Simulation summary

r2SCAN run on niobium monosulfide (NbS) in #187, (101̄0)-plane biaxial strain: +1% finished: volume = 15.8 Å³ per atom; vs lab value: unstrained NbS (P-6m2): volume = 15.55 Å³/atom (diffraction)
PET-OMat-S (machine-learned potential) run on Ti₂Au₃ in #63 finished: volume = 17.2 Å³ per atom
PBEsol run on V₂Pt₃ in #71, (100)-plane biaxial strain: +3% finished: volume = 14.7 Å³ per atom
EAM (force field) run on AgCu₇ in #187, at 3 GPa finished: volume = 13.5 Å³ per atom
PBEsol run on AlGaNb2O8 in Cm, +0.5% uniaxial strain along [001] finished: volume = 12.1 Å³ per atom
r2SCAN run on wolframite-type MgMoO4 in P2/c finished: volume = 10.9 Å³ per atom; vs lab value: MgMoO4 (C2/m): volume = 13.23 Å³/atom (293 K, diffraction)
HSE06 run on ordered Ta₀.₈Nb₀.₂C in #87 finished: volume = 11.0 Å³ per atom
MS-PBEl run on ZrV2SiC4 in P3m1 finished: volume = 12.2 Å³ per atom
HSE06+D3 run on bcc argon (remark: doubtful: two programs disagree under rVV10) finished: volume = 42.8 Å³ per atom
SevenNet-0 (machine-learned potential) run on ZrMn₆GaSi₅ in #187 finished: volume = 12.9 Å³ per atom
rev-vdW-DF2 run on PoSbBr in P3m1 finished: volume = 33.8 Å³ per atom
r2SCAN run on alpha-titanium in #194, (112̄0)-plane biaxial strain: +0.5% finished: volume = 17.4 Å³ per atom; vs lab value: unstrained Ti (P63/mmc): volume = 17.66 Å³/atom (diffraction)
MACE-MPA-0 (machine-learned potential) run on Zr₃Ru₃Ge₂Si in #189 finished: volume = 16.4 Å³ per atom
PBEsol run on AuCuCl₆ in #148 finished: volume = 21.8 Å³ per atom
PET-OMat-S (machine-learned potential) run on Rb₂PbBr₄ in #12 (remark: doubtful: it relaxed to a cell whose proportions differ from the given one's by over 8%) finished: volume = 40.3 Å³ per atom
mBEEF run on Rb₂TlBr₃ in #71 finished: volume = 41.4 Å³ per atom
PBEsol run on FeInPb in #46 finished: volume = 19.7 Å³ per atom
LDA run on MgIrRhAl in F-43m finished: volume = 13.5 Å³ per atom
PBEsol run on Ni₂Au₄Cu₃Sn₃ in #156 finished: volume = 16.3 Å³ per atom
PET-OMAD-S (machine-learned potential) run on Ag2B in Immm, at 4 GPa finished: volume = 13.8 Å³ per atom
rSCAN run on fcc tantalum finished: volume = 18.6 Å³ per atom; vs lab value: Ta (P-421m): volume = 18.41 Å³/atom (diffraction)
PET-OMat-S (machine-learned potential) run on Mg2RhCuO6 in R3 finished: volume = 10.3 Å³ per atom
MACE-MPA-0 (machine-learned potential) run on KLaZr₂O₆ in #38 finished: volume = 14.7 Å³ per atom
PBEsol run on MoRh₈ in #139, (001)-plane biaxial strain: -3% finished: volume = 13.3 Å³ per atom